First-principles data

orthorhombic InZn2Ca2 (Immm) was studied in HSE06 hybrid DFT, where its V/N equals 25.0 Å3/atom. Within PET-MAD-S 1.6 (machine-learned potential), HfZr2N2 (Immm) is found to have a V/N of 14.5 Å3/atom. Within Stillinger-Weber (force field), wurtzite CdSe (P63mc) (-1% biaxial strain in the (0001) plane) is found to have a V/N of 27.3 Å3/atom. Measurements on unstrained CdSe (P63mc) find a volume of 28.05 Å³/atom (diffraction). Pb2Sn2S3Se (Cm) was studied in r2SCAN meta-GGA, where its V/N equals 26.3 Å3/atom. tetragonal MgSc2CSn (P4/mmm) was studied in SevenNet-0 (machine-learned potential), where its V/N equals 18.2 Å3/atom. Within PET-OMat-S (machine-learned potential), monoclinic WAs2 (tungsten diarsenide) (C2/m) (uniaxial strain ∥ [010]: +2%) is found to have a V/N of 17.5 Å3/atom. Within r2SCAN meta-GGA, CsCl-type SrTe (Pm-3m) is found to have a V/N of 34.0 Å3/atom. Within PET-OMAD-S (machine-learned potential), trigonal Cu3CsSSe (P3m1) is found to have a V/N of 27.3 Å3/atom. orthorhombic BiBa4AsO8 (Cmmm) (uniaxial strain ∥ [100]: -0.75%) was studied in HISS+SOC, where its V/N equals 16.4 Å3/atom. tetragonal AlInP2 (I-42d) (under biaxial strain of -3% in the (001) plane) was studied in DFT (PBEsol), where its V/N equals 22.0 Å3/atom. monoclinic Zn2Ba3P4 (C2/m) was studied in MACE-MPA-0 (machine-learned potential), where its V/N equals 26.2 Å3/atom. Within r2SCAN meta-GGA, tetragonal Zn2Ru2NbHf3 (I4mm) is found to have a V/N of 16.9 Å3/atom. tetragonal In2SbBi (I-42d) was studied in DFT (PBEsol), where its V/N equals 36.2 Å3/atom. Within WC, orthorhombic PtW5 (Cmmm) is found to have a V/N of 15.8 Å3/atom. SrHfO3 (R-3) was studied in SOGGA11, where its V/N equals 15.6 Å3/atom. PtSeTe (P21/m) was studied in rVV10, where its V/N equals 24.2 Å3/atom.